[HSE12+SOC] Ti2NbB4 (space group Immm): theoretical band gap = 0.00 eV
[optPBE-vdW] GaAuZr (space group P6_3mc): theoretical band gap = 0.00 eV
[r²SCAN] RuNb3Ta2(010) surface (space group Cmmm), 6.8 Å film: theoretical band gap = 0.00 eV
[r²SCAN] CaMoO4 (space group P2/c): theoretical band gap = 3.29 eV [experimental value: CaMoO4 (I41/a): band gap = 4.76 eV (single crystal, optical absorption edge)]
[HSE] In4HgAs4Se(11-20) surface (space group R3m), 6.5 Å film: theoretical band gap = 1.22 eV
[HSE] RbAmO2F2 (space group R-3m) (remark: doubtful): theoretical band gap = 2.74 eV
[HSE] RhLiNa2H6(110) surface (space group Fm-3m), 10.2 Å film: theoretical band gap = 4.06 eV
[N12] CaSnO3 (space group Pnma), (100) surface, 5.7 Å film: theoretical band gap = 2.15 eV [experimental value: bulk CaSnO3 (Pnma): band gap = 4.6 eV (powder, diffuse reflectance)]
[DD-RSH-CAM] Cr2CdSrO8 (space group I-4m2): theoretical band gap = 5.69 eV
[HSE] Ni2Sc3Mg(101) surface (space group P4/mmm), 9.1 Å film: theoretical band gap = 0.00 eV
[r²SCAN] Sr2AgZn (space group P4/mmm), (110) surface, 10.9 Å film: theoretical band gap = 0.00 eV
[r²SCAN-L] GaPt2Y(11-20) surface (space group P6_3/mmc), 10.8 Å film: theoretical band gap = 0.00 eV